DFT (PBE) gives intermetallic PtHg2GaPb2 [R-3m, #166] an a-axis lattice constant of 4.727 angstrom, a lattice constant c of 24.52 angstrom, a mass density of 11.34 g/cm3, a ⟨dNN⟩ of 2.924 angstrom and a minimum interatomic distance of 2.916 angstrom.
PBE+D3(BJ) gives the niobium tungsten sulfide NbW3S8 [Pmm2, #25] an a-axis lattice constant of 3.191 angstrom, a b-axis lattice constant of 11.98 angstrom and a lattice constant c of 5.533 angstrom.
Experiment gives PbBi2Te4 (R-3m) a = 4.439, c = 41.733 Å (powder X-ray diffraction) and a density of 7.93 g/cm³ (trigonal, X-ray density). rev-vdW-DF2 predicts that rucklidgeite (PbBi2Te4) [R-3m] has an a-axis lattice constant of 4.471 angstrom, a lattice constant c of 42.14 angstrom, a mass density of 7.755 g/cm3, a ⟨dNN⟩ of 3.154 angstrom and an average interlayer distance d of 14.05 angstrom.
Experiment gives Cr2S3 (R-3) a = 5.939, c = 16.65 Å (rhombohedral). DFT (PBEsol) gives Cr2S3 (chromic sulfide) [R-3, #148] an a-axis lattice constant of 5.788 angstrom and a lattice constant c of 16.26 angstrom.